DFT results

Calculations on TiOsAs (space group P31m) with DFT (PBEsol) yield a theoretical density of 11.59 g/cm³, an average distance from each atom to its closest neighbor of 2.525 angstrom, an a-axis length of 6.393 angstrom and a mean distance between the arsenic site and the 9 closest atoms of 2.592 angstrom. Calculations on a sheet of Ge2PBr (+2% biaxial strain in its plane) with HSE03 yield a computed bandgap of 1.43 eV. Calculations on TiZrPb<sub>2</sub>O<sub>6</sub> (space group #123) (2.5 GPa) with DFT (PBEsol) yield a hole effective mass m<sub>h</sub>* harmonically averaged over directions of 0.416 mₑ. With r2SCAN meta-GGA, we obtain for Hf<sub>5</sub>N<sub>5</sub>O<sub>2</sub> (space group #12) an electronic density of states near the Fermi level (within about 0.4 eV) of 0.103 states/eV per atom. Calculations on InSn (space group #74) with DFT (PBEsol) yield a theoretical density of 7.526 g/cm³, an a-axis length of 6.606 angstrom and a c lattice constant of 6.605 angstrom. With r2SCAN meta-GGA, we obtain for HfGe<sub>2</sub>SiO<sub>8</sub> (space group #6) (in the unit cell of HfTi<sub>2</sub>SiO<sub>8</sub>) an average electron effective mass of 0.35 mₑ. With DFT (PBE), we obtain for YMn3CoB (space group P6/mmm) a ΔH<sub>f</sub> of -0.13 eV per atom. As measured, AgZn (Pm-3m) has a C11 of 101.9 GPa (ultrasonic pulse-echo data of Matsuo 1980) and a C44 of 54.8 GPa (ultrasonic pulse-echo data of Matsuo 1980). Calculations on β′-AgZn (space group Pm-3m) with SevenNet-0 (machine-learned potential) yield a C<sub>11</sub> of 83.58 GPa, a C<sub>12</sub> of 89.99 GPa and a C<sub>44</sub> of 18.91 GPa.